formula & space group & case & method & remark & average volume per atom [Å³ per atom] & measured \\
\hline
NiP & Cmcm, no. 63 & - & r²SCAN & - & 12 & NiP (Pbca): volume 12.72 Å³/atom (diffraction) \\
Au5Ni & P4/mmm, no. 123 & - & MACE-MPA-0 (machine-learned potential) & - & 17 & - \\
CsKMgSe2 & I-4m2, no. 119 & - & PBEsol & - & 34 & - \\
ScSbNi2O6 & R3 & -0.5% biaxial strain in the (11-20) plane & r²SCAN & not the ground state & 11 & - \\
Sn5SSe3Te & R3m, no. 160 & - & r²SCAN & - & 28 & - \\
Pb6S5Te & C2/m, no. 12 & - & PBEsol & - & 27 & - \\
MnAlSi & Pnma, no. 62 & - & r²SCAN & - & 12 & - \\
SnSe2O6 & P2_1/c, no. 14 & +1.2% biaxial strain in the (100) plane & PBEsol & - & 15 & - \\
cubic BAs & F-43m & - & AFQMC & - & 14 & volume 13.63 Å³/atom (diffraction) \\
Ag3CuS2 & R-3m, no. 166 & - & LDA & - & 23 & Ag3CuS2 (I41/amd): volume 18.41 Å³/atom (diffraction) \\
Mg3Al & Fmmm & - & rev-vdW-DF2 & - & 21 & - \\
BaSrCaTeO6 & Cm, no. 8 & - & HSE06 & - & 14 & - \\
MgZn2SSe2 & I-4m2, no. 119 & +2% biaxial strain in the (100) plane & BEEF-vdW & - & 24 & - \\
NbV5 & P-3m1, no. 164 & - & r²SCAN+SOC & - & 14 & - \\
Y2Pt3AuAl2 & P3m1, no. 156 & - & r²SCAN & - & 19 & - \\
Mg2LaYPd2Si4 & C222, no. 21 & - & r²SCAN & - & 19 & - \\
HfZrN & Pmn2_1, no. 31 & - & rev-vdW-DF2 & - & 16 & - \\
ScGaAlN3 & Imm2, no. 44 & -2% biaxial strain in the (001) plane & MACE-MPA-0 (machine-learned potential) & - & 10 & - \\
SrCaAl4Pt2Pb2 & Amm2, no. 38 & - & r²SCAN+SOC & - & 22 & - \\
MoPt5 & Cmmm & - & r²SCAN & - & 15 & - \\
Tl2H2I3Br & Fmm2, no. 42 & +0.5% biaxial strain in the (001) plane & r²SCAN & - & 33 & - \\
purple plague (AuAl2) & - & - & SevenNet-l3i5 (machine-learned potential) & - & 19 & volume 18.00 Å³/atom (diffraction) \\
TaPd5 & Cmmm, no. 65 & +2.4% biaxial strain in the (010) plane & GAM & - & 16 & - \\
TaRu7 & P-6m2, no. 187 & - & PBEsol & - & 14 & - \\